DFT results

We ran r²SCAN on AcBN2 in P-1 and found that its maximum phonon frequency ω_max at the Gamma point (no NAC) is 1202 cm-1, its Raman shift of the strongest line from 700 to 1400 cm⁻¹ is 754 cm-1, its scattering efficiency S of the strongest band at Raman shifts from 700 to 1400 cm⁻¹ is 51.6 10⁻⁹ per cm and steradian, its area of the dominant Raman band in the 700–1400 cm⁻¹ window normalised to the whole-spectrum area is 7 % and its total Raman scattering efficiency in the 700–1400 cm⁻¹ range (excluding LO modes) is 196.4 10⁻⁹ per cm and steradian. When Tl2Ti2O7 in C2/m is calculated with r²SCAN, the maximum phonon frequency ω_max at the Gamma point (no NAC) is 849 cm-1, the Raman shift of the strongest line from 120 to 400 cm⁻¹ is 248 cm-1, the scattering efficiency S of the strongest band at Raman shifts from 120 to 400 cm⁻¹ is 679.5 10⁻⁹ per cm and steradian, the area of the dominant Raman band in the 120–400 cm⁻¹ window normalised to the whole-spectrum area is 34 % and the total Raman scattering efficiency in the 120–400 cm⁻¹ range (excluding LO modes) is 1326.4 10⁻⁹ per cm and steradian. We ran r²SCAN on ErBe13 in Fm-3c and found that its maximum phonon frequency ω_max at the Gamma point (no NAC) is 716 cm-1, its frequency of the lowest-lying optical mode is 120 cm-1 and its root mean square phonon frequency ω_rms is 509 cm-1. We ran r²SCAN+U on Li2Cu5Si4O14 in P-1 and found that its maximum phonon frequency ω_max at the Gamma point (no NAC) is 1015 cm-1, its strength of the most intense infrared absorption line normalised to the summed strength of all lines is 13 %, its integrated intensity of the strongest infrared band is 2169 km/mol per formula unit and its total IR intensity per unit volume is 59.74 km/mol per Å³. Experimentally, Li2CuW2O8 (P-1) has a highest zone-centre phonon of 908 cm⁻¹ (powder, infrared absorption). We ran r²SCAN+U on Li2CuW2O8 in P-1 and found that its maximum phonon frequency ω_max at the Gamma point (no NAC) is 903 cm-1, its strength of the most intense infrared absorption line normalised to the summed strength of all lines is 25 %, its integrated intensity of the strongest infrared band is 2942 km/mol per formula unit, its total IR intensity per unit volume is 86.26 km/mol per Å³ and its wavenumber of the most intense infrared absorption band is 554 cm-1. We ran r²SCAN+U on Ni4TiGeO8 in F-43m and found that its maximum phonon frequency ω_max at the Gamma point (no NAC) is 772 cm-1, its strength of the most intense infrared absorption line normalised to the summed strength of all lines is 57 %, its integrated intensity of the strongest infrared band is 5629 km/mol per formula unit, its total IR intensity per unit volume is 68.58 km/mol per Å³ and its wavenumber of the most intense infrared absorption band is 633 cm-1. When Tb4C2N in C2/m is calculated with r²SCAN, the maximum phonon frequency ω_max at the Gamma point (no NAC) is 523 cm-1, the frequency of the lowest-lying optical mode is 59 cm-1 and the root mean square phonon frequency ω_rms is 255 cm-1. We ran r²SCAN on Mg3TaRh4 in Pmmm and found that its maximum phonon frequency ω_max at the Gamma point (no NAC) is 329 cm-1, its frequency of the lowest-lying optical mode is 79 cm-1 and its root mean square phonon frequency ω_rms is 202 cm-1.